[PBEsol] chalcopyrite CuGaSe2 (space group I-42d), +1.6% biaxial strain in the (001) plane: volume = 22.0 Å³/atom; vs experiment: unstrained CuGaSe2 (I-42d): volume = 21.76 Å³/atom (293 K, diffraction)
[MACE-MPA-0 (machine-learned potential)] Ta5Nb5N12 (space group P321): formation energy = -1.15 eV/atom
[PBE] SnSiO4 (space group P-421m): formation energy = -1.99 eV/atom
[PBEsol] VWS2Te2, nanosheet (remark: doubtful): work function = 4.73 eV
[LDA] AuAg9In2 (space group Cmmm), at 12 GPa: density of states within about 0.4 eV of the Fermi level = 0.276 states/eV per atom
[PBEsol] W2GaLiO8 (space group P2/c): volume = 10.7 Å³/atom
[PBE+D3] Au2O2Se (space group I4/mmm): formation energy = 0.56 eV/atom
[BLYP] AgSrSF (space group P4/nmm) (remark: doubtful: it includes the strain energy of another functional's geometry): formation energy = -2.21 eV/atom
[r2SCAN] InScYN3 (space group P3m1): lowest optical phonon at the zone centre (negative if imaginary) = 69.29 cm⁻¹
[CHGNet 0.3.0 (machine-learned potential)] bcc Sr: volume = 54.0 Å³/atom; vs experiment: Sr (Fm-3m): volume = 56.32 Å³/atom (diffraction)
[PBE] NaLuSSe (space group I41md), +1.5% uniaxial strain along [110]: mean electron effective mass = 0.38 m_e
[PBEsol0] ZrTi3O8 (space group Cmmm), -2.4% biaxial strain in the (010) plane: computed band gap = 4.22 eV
[r2SCAN] NbLa3O7 (space group Cmcm), -1.2% uniaxial strain along [100]: lattice constant a = 11.05 Å, lattice constant b = 7.596 Å, lattice constant c = 7.813 Å, density = 6.297 g/cm³, mean distance to the nearest neighbour = 2.157 Å, shortest distance from O to its first shell of neighbours = 1.989 Å; vs experiment: NbLa3O7 (Cmcm): a = 11.176, b = 7.639, c = 7.761 Å (polycrystal, X-ray diffraction, on the paper's own axes)
[PBE] MnCu2Br6, nanosheet: electron affinity = 5.91 eV
[PET-OMat-S (machine-learned potential)] Pb2CGe (space group P-4m2): shear modulus (Hill average) = 17.71 GPa, Young's modulus (Hill average) = 47.85 GPa, elastic constant C11 = 71.01 GPa, elastic constant C12 = 46.69 GPa, elastic constant C13 = 45.38 GPa, elastic constant C33 = 65.37 GPa
[SCAN] Nb2Ta2HfN5 (space group I4mm): density of states within about 0.2 eV of the Fermi level = 0.333 states/eV per atom
[LDA] InBi2SbTe6 (space group R3m) (remark: doubtful): density of states within about 0.2 eV of the Fermi level = 0.064 states/eV per atom
[PBE] ZnMgO2 (space group P3m1) (remark: doubtful: it includes the strain energy of another functional's geometry): energy relative to the Cm structure = -1.33 meV/atom
[PBEsol] gamma-Ca2SiO4 (space group Pnma), -1% biaxial strain in the (100) plane: mean electron effective mass = 0.55 m_e
[PBEsol] monoclinic HfO2 (space group P21/c): computed band gap = 3.97 eV; vs experiment: band gap = 5.8 eV (monoclinic)
[r2SCAN] BiKTe2 (space group R-3m), +0.8% biaxial strain in the (0001) plane: lowest optical phonon at the zone centre (negative if imaginary) = 56.33 cm⁻¹, mean electronic relative permittivity = 10.19, long-wavelength refractive index (mean over directions) = 3.192
[r²SCAN+rVV10] AsPSe3 (space group C2/m): computed band gap = 0.50 eV
[MACE-MPA-0 (machine-learned potential)] LaPt2Zn (space group P63/mmc): volume = 19.4 Å³/atom
[PBE] Ga16OsMn6Sc6 (space group Immm): largest spin moment on one atom = 2.700 μB